Computed values

Y4Ir7Pb6 in Im-3m, -0.5% uniaxial strain along [001]
functional: r2SCAN+SOC
electronic DOS in a window of about ±0.4 eV centered on the Fermi energy: 0.396 states/eV per atom

V9Cr4 in R-3m
functional: r2SCAN meta-GGA
remark: doubtful: the run may have ended in a false, metastable or unconverged electronic or spin state
electronic DOS in a window of about ±0.4 eV centered on the Fermi energy: 0.979 states/eV per atom

Hf2NbSnS8 in P2/m, +2% uniaxial strain along [001], other dimensions held
functional: r2SCAN meta-GGA
electronic DOS in a window of about ±0.4 eV centered on the Fermi energy: 0.267 states/eV per atom

Al5Te6 in C2/m, at the lattice parameters of In5Te6
functional: HSE06 hybrid DFT
electronic DOS in a window of about ±0.4 eV centered on the Fermi energy: 0.245 states/eV per atom

Mg2In4AlZnSn4 in I222, ε_biax = -1.5% in the (010) plane, all other strains zero
functional: HSE06 hybrid DFT
remark: doubtful
electronic DOS in a window of about ±0.4 eV centered on the Fermi energy: 0.304 states/eV per atom
strain-induced change in total energy: 4.050 meV atom⁻¹

Ga5AlN3P3 in P3m1, at the lattice parameters of Ga5AlN3As3
functional: BEEF-vdW
electronic DOS in a window of about ±0.4 eV centered on the Fermi energy: 0.085 states/eV per atom

Y2Mo2O7 in Fd-3m, +0.8% uniaxial strain along [001]
functional: DFT (PBEsol)
electronic DOS in a window of about ±0.4 eV centered on the Fermi energy: 0.303 states/eV per atom
spin polarization P close to the Fermi level: 83.80 %
maximum local spin moment: 1.075 μ_B
strain-induced change in total energy: 0.540 meV atom⁻¹
longitudinal stress in uniaxial tension (+) or compression (−): 1.917 GPa

In2PAs in P3m1
functional: r2SCAN meta-GGA
electronic DOS in a window of about ±0.4 eV centered on the Fermi energy: 0.333 states/eV per atom
E − E(P-3m1 order, 12% unlike pairs): 0.415 meV atom⁻¹

GeSn3S6Te2 in P3m1, +3.38% shear strain between [11-20] and [1-100]
functional: r2SCAN+D3(BJ)
remark: doubtful: the average over energy may be far from the value at the Fermi level itself, and can even change the other way
electronic DOS in a window of about ±0.4 eV centered on the Fermi energy: 0.236 states/eV per atom

Pd2Ge2TeSe in P2_1
functional: r2SCAN meta-GGA
electronic DOS in a window of about ±0.4 eV centered on the Fermi energy: 0.263 states/eV per atom

Mn3Co2Ni7 in Pmmm
functional: DFT (PBEsol)
electronic DOS in a window of about ±0.4 eV centered on the Fermi energy: 1.309 states/eV per atom
spin polarization P close to the Fermi level: 18.57 %
maximum local spin moment: 2.819 μ_B

Ni2Mo3O8 in P6_3mc, +1% uniaxial deformation along [0001]
functional: SOGGA
remark: doubtful: a label or description may not fit the structure that was computed
electronic DOS in a window of about ±0.4 eV centered on the Fermi energy: 0.406 states/eV per atom
spin polarization P close to the Fermi level: -43.99 %
maximum local spin moment: 1.480 μ_B
observed: unstrained Ni2Mo3O8 (hexagonal, polar honeycomb M2Mo3O8 type, P63mc): ordered moment 1.1 μB (single crystal, for Ni, 2 K, single-crystal neutron diffraction)

Ti2TaNbCu2Al10 in I4/mmm
functional: DFT (PBEsol)
electronic DOS in a window of about ±0.4 eV centered on the Fermi energy: 0.681 states/eV per atom
G_H: 73.16 GPa
Young's modulus (Voigt–Reuss–Hill average): 182.8 GPa
elastic stiffness constant C11: 294.8 GPa
elastic stiffness constant C12: 26.61 GPa
elastic stiffness constant C13: 66.09 GPa

Sc4BiSe3 in Pmmm
functional: HSE06 hybrid DFT
electronic DOS in a window of about ±0.4 eV centered on the Fermi energy: 0.461 states/eV per atom

Sn3CGe2 in P-4m2, -0.75% uniaxial deformation along [001]
functional: r2SCAN meta-GGA
electronic DOS in a window of about ±0.4 eV centered on the Fermi energy: 0.121 states/eV per atom
strain-induced change in total energy: 0.326 meV atom⁻¹
longitudinal stress in uniaxial tension (+) or compression (−): -0.594 GPa

Nb3TiSi2Sn2 in P-3m1, P-3m1 order with 20% unlike pairs
functional: M06-SX
electronic DOS in a window of about ±0.4 eV centered on the Fermi energy: 0.317 states/eV per atom

Cr5B3 in I4/mcm, (001) in-plane biaxial strain of +0.75%
functional: SCAN+rVV10
electronic DOS in a window of about ±0.4 eV centered on the Fermi energy: 0.741 states/eV per atom
strain-induced change in total energy: 1.931 meV atom⁻¹
direction-averaged in-plane stress σ_ip (positive for tension): 4.779 GPa

TiTa2NbS8 in P2/m
functional: rVV10
electronic DOS in a window of about ±0.4 eV centered on the Fermi energy: 0.515 states/eV per atom
G_H: 30.57 GPa
Young's modulus (Voigt–Reuss–Hill average): 75.41 GPa
Poisson's ratio (Voigt–Reuss–Hill average): 0.233

Ti2MnFe in Pm-3m
functional: r2SCAN meta-GGA
remark: doubtful
electronic DOS in a window of about ±0.4 eV centered on the Fermi energy: 0.616 states/eV per atom
spin polarization P close to the Fermi level: -59.11 %
G_H: 82.07 GPa
Young's modulus (Voigt–Reuss–Hill average): 183.0 GPa
highest Γ-point phonon frequency of the simulation cell: 312.4 cm^-1
maximum local spin moment: 1.963 μ_B

CoNi4Si10 in C2/m
functional: r2SCAN+rVV10
electronic DOS in a window of about ±0.4 eV centered on the Fermi energy: 0.200 states/eV per atom

FeCoPd4Ni10 in C2/m
functional: BEEF-vdW
electronic DOS in a window of about ±0.4 eV centered on the Fermi energy: 1.223 states/eV per atom
spin polarization P close to the Fermi level: -57.68 %
maximum local spin moment: 2.745 μ_B

V2Pt2Se5Te3 in P3m1
functional: r2SCAN+SOC
electronic DOS in a window of about ±0.4 eV centered on the Fermi energy: 0.522 states/eV per atom
maximum local spin moment: 1.773 μ_B
largest orbital moment magnitude on any atom: 0.061 μ_B

HfTi2N3 in P2_1/m
functional: r2SCAN meta-GGA
electronic DOS in a window of about ±0.4 eV centered on the Fermi energy: 0.385 states/eV per atom
G_H: 180.0 GPa
Young's modulus (Voigt–Reuss–Hill average): 443.9 GPa
Poisson's ratio (Voigt–Reuss–Hill average): 0.233
longitudinal wave velocity of the polycrystalline aggregate: 7.785 km s⁻¹
polycrystalline transverse sound velocity: 4.595 km s⁻¹

C10H6As4O4 in Fmmm, (001) in-plane biaxial strain of +1.2%
functional: rev-vdW-DF2
electronic DOS in a window of about ±0.4 eV centered on the Fermi energy: 0.060 states/eV per atom

Ag6Cu3AlIn2 in C2/m
functional: HSE06 hybrid DFT
electronic DOS in a window of about ±0.4 eV centered on the Fermi energy: 0.241 states/eV per atom

Ag5BiO5 in C2/m, (001) in-plane biaxial strain of -0.8%
functional: DFT (PBEsol)
electronic DOS in a window of about ±0.4 eV centered on the Fermi energy: 0.324 states/eV per atom
strain-induced change in total energy: 0.635 meV atom⁻¹
direction-averaged in-plane stress σ_ip (positive for tension): -0.886 GPa

Ba6Bi3S2 in I4/mmm
functional: r2SCAN+rVV10
electronic DOS in a window of about ±0.4 eV centered on the Fermi energy: 0.417 states/eV per atom

CrBi4Te7 in C2/m, (010) in-plane biaxial strain of +0.8%
functional: DFT (PBEsol)
electronic DOS in a window of about ±0.4 eV centered on the Fermi energy: 0.279 states/eV per atom
spin polarization P close to the Fermi level: 48.82 %
maximum local spin moment: 3.524 μ_B
strain-induced change in total energy: 0.724 meV atom⁻¹
direction-averaged in-plane stress σ_ip (positive for tension): 0.470 GPa

W2Re3S6Se4 in Cm
functional: r2SCAN+D3(BJ)
electronic DOS in a window of about ±0.4 eV centered on the Fermi energy: 0.327 states/eV per atom

MoAl5 in P321
functional: DFT-LDA
electronic DOS in a window of about ±0.4 eV centered on the Fermi energy: 0.232 states/eV per atom

V11Cu in Immm
functional: r2SCAN+rVV10
remark: doubtful: the average over energy may be far from the value at the Fermi level itself, and can even change the other way
electronic DOS in a window of about ±0.4 eV centered on the Fermi energy: 1.187 states/eV per atom

Cd2HfZrN4 in Cmmm
functional: HISS+SOC
electronic DOS in a window of about ±0.4 eV centered on the Fermi energy: 0.168 states/eV per atom